AsCl3 in P212121; rev-vdW-DF2; atomic volume 28 Å3/atom
InScO3 in P3m1; LAK; atomic volume 12 Å3/atom
SnTiS4 in P-3m1, No. 164; PBE+D3(BJ); atomic volume 20 Å3/atom
Ni3Pt4Fe in P4mm, No. 99; PET-OMat-S (machine-learned potential); atomic volume 13 Å3/atom
Al3As2Sb in I-4m2, No. 119, Imm2 order; r²SCAN; atomic volume 25 Å3/atom
ReO3-type WO3, +1.6% biaxial strain in the (110) plane; LDA (remark: doubtful); atomic volume 14 Å3/atom; vs experiment: unstrained WO3 (P21/c): volume 13.24 Å³/atom (diffraction)
Al2O3 in Pnnm, No. 58; MACE-MPA-0 (machine-learned potential); atomic volume 14 Å3/atom; vs experiment: Al2O3 (R-3c): volume 8.48 Å³/atom (diffraction)
Ni3Co3W2 in Pmmm, No. 47; PBEsol; atomic volume 11 Å3/atom
InGaO3 in R3, R3 order with 88% unlike pairs; SevenNet-l3i5+D3(BJ) (machine-learned potential); atomic volume 11 Å3/atom; vs experiment: InGaO3 (P63/mmc): volume 11.42 Å³/atom (diffraction)
GaAl6BAs8 in P-42m; PET-OMAD-S (machine-learned potential); atomic volume 22 Å3/atom
NbHf3O8 in P-4m2, No. 115; r²SCAN; atomic volume 11 Å3/atom
Li3LaBi2 in P-3m1, -1% biaxial strain in the (0001) plane; RPBE; atomic volume 25 Å3/atom; vs experiment: unstrained Li3LaBi2 (P-3m1): volume 24.06 Å³/atom (200 K, diffraction)
rhombohedral Sb in R-3m, No. 166, at 1 GPa; PBEsol; atomic volume 29 Å3/atom; vs experiment: Sb (R-3m) at ambient pressure: volume 29.99 Å³/atom (78 K, diffraction)
Al2Ga2SbAs3 in R3m, No. 160; PET-OMat-S (machine-learned potential); atomic volume 25 Å3/atom
zinc-blende CuCl in F-43m; SevenNet-0 (machine-learned potential); atomic volume 20 Å3/atom; vs experiment: volume 19.90 Å³/atom (diffraction)
W2NbTaO8 in Pm, No. 6, +2% uniaxial strain along [001]; r²SCAN; atomic volume 11 Å3/atom